First-principles data

Crystal, Space group, Functional, Result, expt.
BaPbP2S6, Pc, r²SCAN+rVV10, ρ 4.05 g cm⁻³; E_hull (compound itself excluded from the hull) 7 meV per atom; cohesion energy 4.06 eV per atom, -
strontium cobalt boride SrCo2B2, "I4/mmm, #139", r²SCAN, ρ 5.53 g cm⁻³; E_hull (compound itself excluded from the hull) -29 meV per atom; cohesion energy 5.01 eV per atom; density of states at the Fermi level 0.22 per eV per atom, -
chromium rhenium silicide Cr5ReSi2, "P-4m2, #115", r²SCAN, elastic shear modulus 148 GPa; elastic modulus (E) 348 GPa, -
strontium lanthanum nickel oxide SrLaNiO4, "Cmmm, #65", r²SCAN, largest atom-resolved magnetic moment 1.31 Bohr magnetons; μ_0M_s 0.00 T; energy advantage of parallel spin alignment over the best alternative arrangement -75 meV per magnetic atom, -
ScOI, C2/m, HSE06, theoretical minimum direct band gap 3.31 eV, -
YAlSiSe, P3m1, HSE06, total magnetic moment per atom 0.00 μB per atom, -
GdRuPO, "P4/nmm, #129", PBE, ΔE_f -2.02 eV per atom, -
cobalt hydride Co6H, "C2/m, #12", r²SCAN, largest atom-resolved magnetic moment 1.99 Bohr magnetons; modulus of the electron spin polarization P(E_F) 66 %; energy advantage of parallel spin alignment over the best alternative arrangement 213 meV per magnetic atom, -
nickel gold fluoride Ni2AuF6, "C2/m, #12", r²SCAN+U, total magnetic moment per atom 0.33 μB per atom, -
lead bismuth selenide PbBi2Se4, "R-3m, #166", PBE, ΔE_f -0.44 eV per atom, -
BaZn2(PO4)2, "P321, #150", r²SCAN, average sound velocity v_m 2.54 km/s; maximum speed of sound in any direction 5.43 km/s; speed of the slowest acoustic mode in its slowest direction 2.03 km/s; acoustic impedance Z (polycrystal) 20.0 MRayl; amorphous limit of the lattice thermal conductivity at 300 K from the Cahill model 0.79 W/mK, -
chalcopyrite ZnSnP2, I-42d, HSEsol, theoretical minimum direct band gap 1.74 eV; theoretical band gap in the presence of spin-orbit coupling 1.70 eV; ρ 4.61 g cm⁻³; E_hull (compound itself excluded from the hull) -15 meV per atom, "band gap 1.45 eV (chalcopyrite, 300 K, direct, undoped), band gap 1.66 eV (298 K, direct), density 4.527 g/cm³ (chalcopyrite, X-ray)"
potassium europium palladium oxide KEuPdO3, "C2/m, #12", "the Hubbard-I limit (on PBEsol, with multiplets scaled to measurement)", energy to transfer an electron from the filled bands into the 4f shell 2.09 eV; lanthanide valence in the Hubbard-I approximation 3, -
CoSbSe, "P2/m, #10", r²SCAN, ρ 7.62 g cm⁻³; E_hull (compound itself excluded from the hull) 122 meV per atom; cohesion energy 3.44 eV per atom; density of states at the Fermi level 0.44 per eV per atom, "CoSbSe (marcasite type, Pnnm): density 7.68 g/cm³ (298 K, X-ray density)"
EuCo2Si2, I4/mmm, PBE, ρ 7.03 g cm⁻³; E_hull (compound itself excluded from the hull) -78 meV per atom; cohesion energy 4.89 eV per atom; density of states at the Fermi level 0.72 per eV per atom, -
dysprosium gold silicide DyAuSi, "P-6m2, #187", r²SCAN, ρ 10.43 g cm⁻³; E_hull (compound itself excluded from the hull) 10 meV per atom; density of states at the Fermi level 0.49 per eV per atom, -
thallium iodide TlI3, "Pnma, #62", r²SCAN+rVV10, ρ 6.16 g cm⁻³; cohesion energy 2.06 eV per atom, -
barium yttrium magnesium oxide BaY2MgO5, "Immm, #71", r²SCAN, total magnetic moment per atom 0.00 μB per atom, -
MgTi4Pd4Al intermetallic, "P4/mmm, #123", r²SCAN, elastic shear modulus 39.6 GPa; elastic modulus (E) 108 GPa, -
1T-NiTe2, "P-3m1, #164", r²SCAN, ρ 7.43 g cm⁻³; cohesion energy 3.29 eV per atom; density of states at the Fermi level 0.51 per eV per atom, "density 7.575 g/cm³ (hexagonal, 300 K)"
SmAcAl intermetallic, "Pnma, #62", PBEsol, PBEsol energy gap between non-f states at the valency found in the Hubbard-I limit 0.0 eV, -
cubic UO2, -, r²SCAN+U, largest atom-resolved magnetic moment 1.70 Bohr magnetons; μ_0M_s 0.00 T; energy advantage of parallel spin alignment over the best alternative arrangement -8 meV per magnetic atom, "ordered moment 1.74 μB (fluorite, for U)"
Ca2TiGeO6, "I4/m, #87", HSE06, ΔE_f -2.79 eV per atom, -
LaCu4Al2, I4/mmm, r²SCAN, ΔE_f -0.32 eV per atom, -